Computed values

We ran r2SCAN+rVV10 on KBaP (F-43m) and found that its atomic volume is 36.5 Å³/atom.
We ran r2SCAN+rVV10 on zinc indium telluride (I4̄2m, no. 121) and found that its atomic volume is 33.6 Å³/atom.
In experiments on PbWO4 (I41/a), the volume is 14.89 Å³/atom (diffraction). When scheelite-type lead tungstate (I4₁/a, no. 88) is calculated with DFT (r2SCAN), the atomic volume is 15.1 Å³/atom.
When CrWO₃F₃ (R3, no. 146) is calculated with DFT (r2SCAN), the atomic volume is 13.1 Å³/atom.
In the lab, CuSbS2 (Pnma) shows a volume of 20.70 Å³/atom (diffraction). We ran DFT (PBE) on chalcostibite copper antimony disulfide (NSP calculation) and found that its atomic volume is 21.3 Å³/atom.
In experiments on AuGa2 (Fm-3m), the volume is 18.57 Å³/atom (diffraction). When AuGa₂ (Fm3̄m, no. 225) is calculated with DFT (r2SCAN), the atomic volume is 18.9 Å³/atom.
We ran DFT (r2SCAN) on Li2CaB2O5 (P21/m) and found that its atomic volume is 11.0 Å³/atom.
In experiments on LiReO4 (P-1), the volume is 14.47 Å³/atom (diffraction). When lithium perrhenate (Cm, no. 8) is calculated with DFT (PBE), the atomic volume is 27.7 Å³/atom.
When K₄CuFeS₄ (I222, no. 23) is calculated with DFT (r2SCAN), the atomic volume is 25.5 Å³/atom.
Measurements on USbAs (P4/nmm) find a volume of 24.32 Å³/atom (diffraction). We ran DFT (PBE) on USbAs (P4/nmm, no. 129) and found that its atomic volume is 24.0 Å³/atom.
When NaRu₂P₂ (I4/mmm, no. 139) (NSP calculation) is calculated with DFT (r2SCAN), the atomic volume is 15.5 Å³/atom.
We ran DFT (PBEsol) on LiSmSe₂ (R3̄m, no. 166) and found that its atomic volume is 23.2 Å³/atom.
When ZnGe₂As₂ (I4₁/amd, no. 141) is calculated with DFT (r2SCAN), the atomic volume is 22.7 Å³/atom.
When Gd₆PdGa₂ (Immm, no. 71) is calculated with DFT (r2SCAN), the atomic volume is 27.2 Å³/atom.
We ran DFT (PBE) on TiCuAl (Cmcm, no. 63) (NSP calculation) and found that its atomic volume is 14.6 Å³/atom.
We ran r2SCAN+U on FeGa2F9 (P-3m1) and found that its atomic volume is 13.7 Å³/atom.